crystal & symmetry & system & lab value & method & volume per atom [Å³ per atom] \\
\hline
Na2MgZnAs2 & P-4m2 & - & - & optB88-vdW & 22.2 \\
CuAgB2S4 & #82 & -1.2% (100) biaxial strain & - & GGA-PBEsol & 14.6 \\
HBr phase III & - & at 1 gigapascals & HBr (Cmc21) at ambient pressure: volume = 23.36 Å³/atom (diffraction) & r2SCAN+D3(BJ) & 19.8 \\
ordered Cd0.75Zn0.25S0.5Te0.5 & #160 & - & - & HSE & 28.6 \\
Mg2AuAg & #225 & input cell with Fm-3m symmetry & - & OFR2 & 17.2 \\
TiMnCoSn & #216 & +1.5% (001) biaxial strain & - & GGA-PBEsol & 13.7 \\
ordered SnS1.5Se0.5 & #46 & -3% (001) biaxial strain & - & LDA & 22.2 \\
NiGaO3 & #194 & +1% (11-20) biaxial strain & - & GGA-PBEsol & 9.9 \\
ordered AuPTe0.5Se1.5 & #1 & - & - & HSE06+D3(BJ) & 22.9 \\
211 MAX phase Hf2AlC & - & - & - & r²SCAN & 16.5 \\
Cd5S4Se & R3m & at 6 GPa & - & GGA-PBEsol & 23.3 \\
Cu2SnCl6 & R3 & +1.5% biaxial strain in the (0001) plane & - & r2SCAN+D3(BJ) & 23.4 \\
LiNbO3-type ZnPbO3 & R3c & - & - & MACE-MPA-0 (machine-learned potential) & 12.7 \\
Ti4GaSn & #187 & -1.5% (11-20) biaxial strain & - & HSE & 16.7 \\
ordered Al0.5In0.5O & #107 & +1% strain applied along the [110] axis & - & MACE-MPA-0 (machine-learned potential) & 15.6 \\
VMoF6 & #148 & - & - & r²SCAN & 13.1 \\
Ir5Ru3 & #123 & - & - & SevenNet-l3i5 (machine-learned potential) & 14.3 \\
AuAsS2 & #6 & - & - & rev-vdW-DF2 & 23.8 \\
BeTlAlSe4 & #82 & - & - & GGA-PBEsol & 24.1 \\
Mg2Si2GeO8 & #5 & - & - & GGA-PBEsol & 9.5 \\
AgAuCl4 & #15 & -1% (001) biaxial strain & unstrained AgAuCl4 (C2/c): volume = 24.88 Å³/atom (diffraction) & HSE06+D3(BJ) & 23.9 \\
ZnAl2SnO6 & #164 & - & - & r2SCAN+D3(BJ) & 11.1 \\
ordered PbCdSe0.5S0.5Te & #6 & - & - & N12 & 27.7 \\
YAgTeSe & #35 & - & - & GGA-PBEsol & 25.7 \\
Rh3Ir & #221 & +3% strain applied along the [001] axis & - & GAM & 14.4 \\
Ag2BiAsO6 & #5 & +2.4% strain applied along the [100] axis & - & r²SCAN & 13.8 \\
Ga2Al2BAs5 & #160 & +1.5% (10-10) biaxial strain & - & GFN1-xTB (tight binding) & 21.2 \\
ordered Ba0.5Sr0.5Zn0.5Cd1.5AlSi & #1 & - & - & r2SCAN+D3(BJ) & 22.6 \\
Co4ZrTaSi4 & #65 & -0.8% (001) biaxial strain & - & GGA-PBEsol & 12.6 \\
In2Ga2N3As & #8 & - & - & GGA-PBEsol & 15.9 \\
TaWTi2C4 & P3m1 & - & - & GGA-PBEsol & 10.6 \\
SrCdCu4O6 & #25 & +1.2% (001) biaxial strain & - & r²SCAN & 12.7 \\